Calculated properties

- zinc-blende HgSe (F-43m): PET-OMAD-S (machine-learned potential) volume per atom 28.8 A^3/atom [observed: volume = 28.15 Å³/atom (diffraction)]
- scheelite zirconium orthogermanate: PET-OMAD-S (machine-learned potential) volume per atom 10.4 A^3/atom [observed: volume = 10.41 Å³/atom (diffraction)]
- Mo2Ta (I4/mmm, no. 139): PBE volume per atom 16.5 A^3/atom
- platinum (Pt), -2.4% uniaxial strain along [110]: r2SCAN volume per atom 15.2 A^3/atom [observed: unstrained Pt (Fm-3m): volume = 15.08 Å³/atom (diffraction)]
- alpha-zirconium (P63/mmc, no. 194): PBE volume per atom 23.4 A^3/atom [observed: volume = 23.28 Å³/atom (diffraction)]
- delafossite CuRhO2 (R-3m): r2SCAN volume per atom 11.8 A^3/atom [observed: volume = 11.71 Å³/atom (diffraction)]
- calcium disilicide (CaSi2) (I41/amd, no. 141): r2SCAN volume per atom 20.4 A^3/atom [observed: CaSi2 (P-3m1): volume = 22.25 Å³/atom (diffraction)]
- Sn4Ni4TiHf3 (P-43m, no. 215): PET-OMAD-S (machine-learned potential) volume per atom 18.0 A^3/atom
- sphalerite-type cadmium(II) selenide: PBEsol volume per atom 28.2 A^3/atom [observed: CdSe (P63mc): volume = 28.05 Å³/atom (diffraction)]
- InTi2C MAX phase: PBEsol volume per atom 14.7 A^3/atom
- L12 InAg3: WC volume per atom 18.2 A^3/atom [observed: volume = 17.79 Å³/atom (diffraction)]
- ditantalum silicide (Ta2Si) (I4/mcm, no. 140): PBEsol volume per atom 15.8 A^3/atom
- NaCl-type indium(II) telluride, -2% biaxial strain in the (111) plane: PBEsol volume per atom 28.7 A^3/atom [observed: unstrained InTe (Fm-3m): volume = 29.22 Å³/atom (diffraction)]
- elemental rhodium (Rh), at 5 GPa: r2SCAN volume per atom 13.5 A^3/atom [observed: Rh (Fm-3m) at ambient pressure: volume = 13.75 Å³/atom (diffraction)]
- GaIn2N3 (I4/mmm, no. 139): rev-vdW-DF2 volume per atom 12.1 A^3/atom
- sudburyite (PdSb) (P63/mmc): PET-OMAD-S (machine-learned potential) volume per atom 20.2 A^3/atom [observed: volume = 20.10 Å³/atom (diffraction)]
- blue gold (In2Au), -1% uniaxial strain along [001]: PBE+D3(BJ) volume per atom 23.8 A^3/atom [observed: unstrained In2Au (Fm-3m): volume = 22.91 Å³/atom (diffraction)]
- SrBaO2 (P4/mmm, no. 123): PBEsol volume per atom 18.9 A^3/atom
- ceria (ceric oxide), -1% biaxial strain in the (001) plane: LAK volume per atom 13.6 A^3/atom [observed: unstrained CeO2 (Fm-3m): volume = 13.18 Å³/atom (298 K, diffraction)]
- B1 zirconium(III) nitride, +2.4% biaxial strain in the (001) plane: r2SCAN volume per atom 12.5 A^3/atom [observed: unstrained ZrN (Fm-3m): volume = 11.99 Å³/atom (diffraction)]
- calcite-type zinc(II) carbonate: MACE-MPA-0+D3(BJ) (machine-learned potential) volume per atom 9.7 A^3/atom [observed: volume = 9.39 Å³/atom (diffraction)]
- VHfCSi (P4/mmm, no. 123): PBE volume per atom 14.4 A^3/atom
- Pb3Al (Pm-3m, no. 221): rSCAN volume per atom 28.5 A^3/atom
- TiVC (R3m, no. 160): r2SCAN volume per atom 12.0 A^3/atom
- IrRu (P-3m1, no. 164): PET-OMAD-S (machine-learned potential) volume per atom 13.7 A^3/atom
- body-centered cubic elemental rubidium, +2.4% biaxial strain in the (111) plane: PBEsol volume per atom 89.3 A^3/atom [observed: unstrained Rb (Im-3m): volume = 88.14 Å³/atom (77 K, diffraction)]
- 2H-zinc monosulfide: WC volume per atom 19.2 A^3/atom [observed: volume = 19.81 Å³/atom (diffraction)]
- TaMo (Pm-3m): PET-OMAD-S (machine-learned potential) volume per atom 16.3 A^3/atom
- B1 caesium hydride: PBE volume per atom 33.2 A^3/atom [observed: volume = 32.40 Å³/atom (diffraction)]
- Mg2Si (Fm-3m), +1.5% uniaxial strain along [001]: PBEsol volume per atom 21.3 A^3/atom [observed: unstrained Mg2Si (Fm-3m): volume = 21.22 Å³/atom (diffraction)]
- AuScO2 (P63/mmc, no. 194): PET-MAD-S 1.6 (machine-learned potential) volume per atom 13.9 A^3/atom
- cubic tantalum(IV) carbide, at 8 GPa: LDA volume per atom 10.5 A^3/atom [observed: TaC (Fm-3m) at ambient pressure: volume = 11.04 Å³/atom (diffraction)]